Simulation summary

[GW (G₀W₀@PBE)] CoLiOSe in R3m, #160: calculated energy band gap = 1.0 eV
[PBEsol] bcc Sr: atomic volume = 51 Å³ per atom [experiment: Sr (Fm-3m): volume 56.32 Å³/atom (diffraction)]
[PBEsol] ordered Al0.5Ga1.5O3 in R3, #146, biaxially strained by -0.8% in the (10-10) plane: E_strained − E_unstrained = 1.649 meV atom⁻¹, direction-averaged in-plane stress σip (positive for tension) = -3.206 GPa
[r2SCAN] Al2As2InP in P3m1, #156: atomic volume = 24 Å³ per atom
[PBE] GeNiSi in F-43m, #216, biaxially strained by +1% in the (001) plane: atomic volume = 15 Å³ per atom
[PBE+D3] Bi2Te in P-3m1 (remark: doubtful): DOS within ~0.4 eV of EF = 0.546 states/eV per atom
[PBEsol] Ni6Se2Si in I4mm, #107: formation enthalpy = -0.4 eV per atom
[AM05] CoF3K in P4/mmm, #123, uniaxial strain ε = -2% along [100]: magnetic moment = 0.0 μB per atom
[SevenNet-0 (machine-learned potential)] GeSb2Se4, 2D sheet (remark: without LO-TO splitting): highest Γ-point phonon frequency = 192 cm⁻¹
[r²SCAN+rVV10] LiAuSb in P4/nmm: calculated energy band gap = 0.0 eV
[PBE] TiSi in Cmmm: K0 = 130 GPa
[PET-MAD-S 1.6 (machine-learned potential)] N2NbTi in P4/mmm, #123, biaxially strained by -1.5% in the (001) plane: atomic volume = 10 Å³ per atom
[LDA] MoSSe in P-6m2, -2.25% biaxial strain in the (0001) plane: calculated minimum vertical band gap = 1.284 eV
[SevenNet-l3i5 (machine-learned potential)] LaMnZn2 in P4/mmm, #123: lowest zone-centre optic mode frequency (negative when imaginary) = 92.08 cm⁻¹
[PBE] delafossite CuO2Sc in R-3m, #166, at p = 6 GPa: cell length a = 3.165 Å, c = 17.60 Å, density ρ = 4.585 g cm⁻³, mean NN distance = 1.990 Å [experiment: CuO2Sc (3-layer polytype, R-3m) at ambient pressure: a = 3.22, c = 17.1 Å (powder)]
[PBEsol] CoNiSi2Ti2 in Amm2, #38, biaxially strained by +1.5% in the (010) plane: DOS within ~0.4 eV of EF = 0.733 states/eV per atom, E_strained − E_unstrained = 6.103 meV atom⁻¹, direction-averaged in-plane stress σip (positive for tension) = 4.987 GPa
[PET-MAD-S 1.6 (machine-learned potential)] N2OZr2 in P2_1/m, #11, biaxially strained by +3% in the (001) plane: lowest zone-centre optic mode frequency (negative when imaginary) = -73.91 cm⁻¹
[PBEsol] YInAl2O6 in P-3m1: Debye temperature from elastic constants = 610.1 K
[PBE+D3] BiSb3Te6 in Cm: formation enthalpy = -0.2 eV per atom
[PBEsol] CPbTi2 MAX phase, biaxially strained by +0.75% in the (0001) plane: atomic volume = 15 Å³ per atom
[PBEsol] Fe in I4/mmm, #139: DOS within ~0.4 eV of EF = 1.288 states/eV per atom, largest on-site spin moment = 1.512 Bohr magnetons [experiment: Fe (γ (fcc), Fm-3m): ordered moment 0.7 μB (for Fe, approximate, metastable γ-Fe at low temperature)]
[HSE06@PBE] GaBiO4 in P3121, -3% biaxial strain in the (0001) plane: calculated energy band gap = 2.3 eV
[B3LYP] ordered In0.5Al0.5P0.5As0.5 in Pmn2_1, #31: calculated energy band gap = 2.1 eV
[r2SCAN] Ag3LiO12V4 in Cm, #8: magnetic moment = 0.0 μB per atom